Simulation summary

Compound	Space group	Case	Method	Remark	Highest Γ-point phonon frequency [cm⁻¹]	observed
strontium dioxide	Cmcm	+1% biaxial strain in the (001) plane	r2SCAN+D3(BJ)	without LO-TO splitting	880	unstrained SrO2 (I4/mmm): highest zone-centre phonon = 865 cm⁻¹ (powder, Raman)
TiPt4Al	Cmmm	-	r2SCAN	without LO-TO splitting	360	-